At the HSE level, WPdNi2Ge2 [P4mm] shows an E_f of -0.17 eV per atom.
At the MACE-MPA-0 (machine-learned potential) level, Pd5PtC2 [C2] shows an E_f of 0.25 eV per atom.
At the RPA@r2SCAN level, potassium metatantalate [R-3] shows an E_f of -2.82 eV per atom. Measurements on KTaO3 (perovskite, Pm-3m) find a formation enthalpy of -1408 kJ/mol (powder, calorimetry).
At the HSE level, Ag8CuSb3 [P3m1] shows an E_f of 0.15 eV per atom.